Simulation summary

Li₂BeO₂ in Iba2, compare: structure; PBEsol against the same structure; energy in PBEsol above the lower structure in its try's report: 34 meV per atom
LiYS₂ in I4₁/amd; r2SCANh; calculated band gap: 3.01 eV
Cs2RbMnCl5 in I4/mcm; GGA-PBE; energy of formation: -1.74 eV per atom
HoPt4Au2Hg in I4/mmm; vdW-DF3-opt2; density: 18.50 g/cm³; states at Fermi level: 0.294 per eV per atom
KCdCl3 in Pnma; an optimally tuned hybrid (PBE-based); tuned share of exact exchange at short range: 47.9 %; spread of the Wannier function that it's tuned on: 1.43 Å²
Ti₃O in Immm; r²SCAN; energy of formation: -1.44 eV per atom
gamma-sodium ferrite, transition: Néel; r2SCAN+U fit to orders; mean-field Néel temperature by the fit to orders: 1156 K; Curie-Weiss temperature by the fit to orders: -1220 K; magnon bandwidth by the fit to orders: 120 meV; magnon speed by the fit to orders: 35.6 km/s
La2Rh3Si in R-3m, no spin; r²SCAN; energy of formation: -0.92 eV per atom
UTa₅Ga₄ in P4/m; r²SCAN; net moment: 0.00 μB per atom
La₆Mg₇Ag₅ in P6̄2m; GGA-PBE; bulk modulus: 44 GPa
Cs₂Zn₃Nb₂S₉ in P1; r²SCAN; net moment: 0.00 μB per atom
NaTlSe2 in I4/mcm; HSEsol; volume: 25.2 Å³ per atom
Co3VSe4 in P-43m, double counting: fixed, kelvin: 600; PBEsol+DMFT at 600 K with a fixed double counting, paramagnetic; paramagnet's gap by DMFT: 0.0 eV; mass enhancement by DMFT: 5.0; electronic heat capacity coefficient γ by DMFT, per formula unit: 86.6 mJ/(mol K²); paramagnet's largest lasting local moment along one axis by DMFT: 1.7 μB; largest instantaneous local moment along one axis by DMFT: 2.30 μB
Sc₂Ni₆Be₁₁ in R3̄m; r²SCAN; net moment: 0.00 μB per atom
Ni2SiO4 in Fd-3m; r2SCAN+U+rVV10; largest atomic moment: 1.70 μB; magnetisation: 0.00 T; lead of parallel spins over the best other order: -2 meV per magnetic atom [expt.: Ni2SiO4 (Pnma): ordered moment = 2.08 μB (for Ni, the larger of two sites' moments, at 2 K, by neutron diffraction, on a powder)]
TlAuPSe₃ in C2/m; GGA-PBE; density: 6.54 g/cm³; energy above competing phases: 4 meV/atom; cohesive energy: 2.95 eV/atom
thorium nitride fluoride (ThNF) in Pmmn; HSE; energy of formation: -2.86 eV per atom
ThMnPN in P4/nmm; r2SCAN+rVV10; density: 7.76 g/cm³; cohesive energy: 6.03 eV/atom
Na₂ThF₆ in P321; HSE; calculated least direct gap: 9.10 eV; density: 5.41 g/cm³
CsMnCl3 in P63/mmc, transition: Néel; r2SCAN+U fit to orders; Curie-Weiss temperature by the fit to orders: -98 K [expt.: CsMnCl3 (trigonal, R-3m): Curie-Weiss temperature = -145 K]
KLa₂Zn₃Sn₃ in P6̄m2; r²SCAN; net moment: 0.00 μB per atom
LiYBe₂F₈ in I4̄m2; r²SCAN; electronic permittivity by r2SCAN: 2.05
Mo₃Se₄Cl₄ in P3m1; HSE; calculated band gap: 1.50 eV
Co₃Be₂P in P2₁2₁2₁; r²SCAN; density: 6.64 g/cm³; energy above competing phases: 111 meV/atom; cohesive energy: 4.48 eV/atom; states at Fermi level: 0.32 per eV per atom